Simulation summary

r2SCAN+rVV10 run on V₃W₃Si₂ (Pmm2, no. 25) finished: cell volume per atom = 13.7 A^3/atom
r2SCAN run on Cu2Au5 (I4/mmm) finished: cell volume per atom = 15.8 A^3/atom
HSE06 run on Y2MnSe4 (Fd-3m) finished: cell volume per atom = 27.9 A^3/atom
r2SCAN run on TiNiPt₆ (P4/mmm, no. 123) finished: cell volume per atom = 14.7 A^3/atom
r2SCAN+rVV10 run on TaNiAs (Pnma, no. 62) finished: cell volume per atom = 13.9 A^3/atom
r2SCAN+rVV10 run on cubic K2TeBr6 (Fm-3m) finished: cell volume per atom = 33.3 A^3/atom [experiment: volume = 34.47 Å³/atom (diffraction)]
r2SCAN run on HfTi3C2 (P-3m1) finished: cell volume per atom = 14.1 A^3/atom
r2SCAN+U run on CuMgP₂O₇ (P1̄, no. 2) finished: cell volume per atom = 10.7 A^3/atom
r2SCAN+rVV10 run on CdIn₄Sb₄S (Cm, no. 8) finished: cell volume per atom = 32.6 A^3/atom
r2SCAN run on MgTi₂O₄ (P4₁2₁2, no. 92) finished: cell volume per atom = 10.9 A^3/atom
r2SCAN run on tetragonal CaTiO3 (I4/mcm) finished: cell volume per atom = 11.2 A^3/atom [experiment: volume = 11.76 Å³/atom (298 K, diffraction)]
r2SCAN+rVV10 run on Cs₂HgTe (Fm3̄m, no. 225) finished: cell volume per atom = 43.4 A^3/atom
r2SCAN run on Ti4Os3Be (Im-3m) finished: cell volume per atom = 14.3 A^3/atom
r2SCAN run on Co₂Sn₁₃ (P1̄, no. 2) finished: cell volume per atom = 25.9 A^3/atom
HSE06 run on Ti2Sn3O10 (P21) finished: cell volume per atom = 11.4 A^3/atom
r2SCAN+rVV10 run on InSb₂Se₃ (P1̄, no. 2) finished: cell volume per atom = 29.1 A^3/atom